First-principles data

TaPd₂Cu [Fmmm, orthorhombic] (cell parameters taken from VPd₂Cu) was studied in r²SCAN, where its mean distance to the nearest neighbour equals 2.679 Å and its mean distance from the Ta site to its 12 nearest neighbours equals 2.694 Å.
YScGe [I4/mmm] was studied in BEEF-vdW, where its volume equals 23 Å³/atom.
Measurements on unstrained Cu2HgGeS4 (I-42m) find a volume of 19.84 Å³/atom (diffraction). Within PET-MAD-S 1.6 (machine-learned potential), stannite Cu₂HgGeS₄ (uniaxially strained by -1% along [100]) is found to have a volume of 20 Å³/atom.
Pd₂Si [P6₃/mmc, hexagonal] (P = 15 GPa) was studied in GGA-PBEsol, where its density of states within about 0.2 eV of the Fermi level equals 0.403 states/eV per atom.
Within r²SCAN, ordered Hf₂In₀.₅Ga₀.₅ [Cmmm, orthorhombic] (+2.4% [010] uniaxial strain, lateral dimensions fixed) is found to have a density of states within about 0.2 eV of the Fermi level of 0.363 states/eV per atom, an energy relative to the unstrained cell of 4.881 meV/atom and a uniaxial stress, positive in tension of 3.072 GPa.
TaVW₂ [Fm3̄m, cubic] was studied in r²SCAN, where its density of states within about 0.2 eV of the Fermi level equals 0.798 states/eV per atom, its mean Fermi velocity equals 5.868 10⁵ m/s, its shear modulus (Hill average) equals 53.86 GPa, its Young's modulus (Hill average) equals 150.9 GPa, its elastic constant C11 equals 360.9 GPa and its elastic constant C12 equals 201.7 GPa.
Within r²SCAN, ScAl₂B₆ [P6/mmm, hexagonal] is found to have a volume of 9 Å³/atom.
As measured, Br (Cmce) has a bulk modulus of 13.3 GPa (solid, pressure derivative assumed 5.2, diamond-anvil XRD). Within r2SCAN+D3(BJ), Br [Cmce, orthorhombic] is found to have a bulk modulus of 13 GPa.
When unstrained CaF2 (Fm-3m) is measured, the volume is 13.59 Å³/atom (298 K, diffraction). Within MACE-MPA-0 (machine-learned potential), CaF2 [Fm-3m] (+1.5% biaxial strain in the (110) plane) is found to have a volume of 14 Å³/atom.
CaTiN₂ [I4̄2d, tetragonal] was studied in GGA-PBEsol, where its hole mass (harmonic mean over directions) equals 1.087 m_e.
Ta₃Ti₃In₂ [I4mm, tetragonal] was studied in r²SCAN, where its density equals 10.33 g/cm³, its mean distance to the nearest neighbour equals 2.832 Å, its lattice constant a equals 4.778 Å, its lattice constant c equals 12.90 Å and its mean distance from the Ti site to its 9 nearest neighbours equals 2.892 Å.
Hf₄ZrVN₄ [Cm, monoclinic] was studied in r²SCAN, where its formation energy equals -1.5 eV/atom.
CaMgSn₂O₆ [Pmn2₁, orthorhombic] was studied in HSE, where its theoretical smallest direct gap equals 4.015 eV.
VFeIr₂ [Pmmm, orthorhombic] was studied in GGA-PBEsol, where its lowest optical phonon at the zone centre (negative if imaginary) equals 102.2 cm⁻¹.
Within r²SCAN, AgCrF₅ [Immm, orthorhombic] (FM state) (remark: doubtful: it includes the strain energy of another functional's geometry) is found to have a formation energy of -2.3 eV/atom.
Within r²SCAN, LaCoNiGa5 [C2] is found to have a density of states within about 0.4 eV of the Fermi level of 0.394 states/eV per atom.
ordered Hf₀.₂Ti₀.₈C [R3̄m, rhombohedral] (uniaxially strained by +3% along [112̄0]) was studied in optB88-vdW, where its density of states within about 0.2 eV of the Fermi level equals 0.155 states/eV per atom.
CrMo₂Si₂C₅ [P3m1, trigonal] was studied in SevenNet-l3i5 (machine-learned potential) (remark: doubtful: it relaxed to a cell whose proportions differ from the given one's by over 8%), where its volume equals 11 Å³/atom.
Within GGA-PBEsol, Ba2SrCaSe3S [C2/m] (C2/m order with 42% unlike pairs) is found to have a formation energy of -2.1 eV/atom.
Ca₂NbBiO₆ [R3, rhombohedral] was studied in r²SCAN, where its onset of strong absorption (10 per μm) equals 3.360 eV, its reflectance at 589 nm equals 16.04 %, its refractive index at 589 nm equals 2.336, its extinction coefficient at 589 nm equals 0.000, its refractive index at 193 nm equals 1.855 and its extinction coefficient at 193 nm equals 1.242.
Within v2-sregTM, Fe₃Ir₂Ni₅ [P3m1, trigonal] (uniaxially strained by +3% along [0001]) is found to have a magnetic moment of 1.2 μB/atom.
As measured, C26H10F2N4S2 (P-1) has a = 7.163, b = 7.947, c = 9.111 Å (single crystal, 294 K, single-crystal X-ray diffraction, on the paper's own axes). C₂₆H₁₀F₂N₄S₂ [P1̄, triclinic] (P = 4 GPa) was studied in HSE06+D3, where its lattice constant a equals 6.571 Å, its lattice constant b equals 7.452 Å, its lattice constant c equals 8.717 Å, its density equals 1.899 g/cm³, its mean distance to the nearest neighbour equals 1.214 Å and its shortest distance from H to its first shell of neighbours equals 1.074 Å.
Within PBEsol+D3(BJ), NaCuBi₂O₂S₂ [P4̄m2, tetragonal] is found to have an electron effective mass of 0.22 m_e.
TaNbNi4 [P-3m1] was studied in PET-OMat-S (machine-learned potential), where its volume equals 13 Å³/atom.
C₁₂H₁₀Cl₂CdN₂O₄ [P1̄, triclinic] was studied in HSE06+D3(BJ) (remark: doubtful), where its hole mass (harmonic mean over directions) equals 1.695 m_e.
MgGeZnSe3 [P3m1] was studied in r²SCAN (remark: doubtful: the gap is so narrow that the bands may be inverted), where its hole mass (harmonic mean over directions) equals 0.529 m_e.
Within HSE, RaCr₂Bi₂ [I4/mmm, tetragonal] is found to have a density of states within about 0.2 eV of the Fermi level of 0.329 states/eV per atom and a largest spin moment on one atom of 4.006 μB.
In experiments on Mg3N2 (Ia-3), the band gap is 2.8 eV. Within vdW-DF3-opt1, Mg3N2 [P-3m1] is found to have a theoretical smallest direct gap of 1.752 eV.
Sr3TiFe2O9 [P4/mmm] was studied in DFT-LDA (remark: doubtful: it includes the strain energy of another functional's geometry), where its formation energy equals -2.9 eV/atom.
Within rigid-ion Morse (force field), ordered Ba₀.₅Sr₀.₅TiO₃ [P4mm, tetragonal] (biaxially strained by +1.6% in the (001) plane) (remark: doubtful) is found to have an energy relative to the unstrained cell of 4.405 meV/atom and a mean in-plane stress, positive in tension of 3.446 GPa.
Within GGA-PBEsol, Y₅FeAg₄ [P4/mmm, tetragonal] is found to have a formation energy of -0.2 eV/atom.
Yb₂NiPdSb₂ [P4̄m2, tetragonal] (cell parameters taken from Yb₂PdPtSb₂) was studied in mBEEF (remark: 4f moments left out), where its density of states within about 0.2 eV of the Fermi level equals 0.733 states/eV per atom and its largest spin moment on one atom equals 0.000 μB.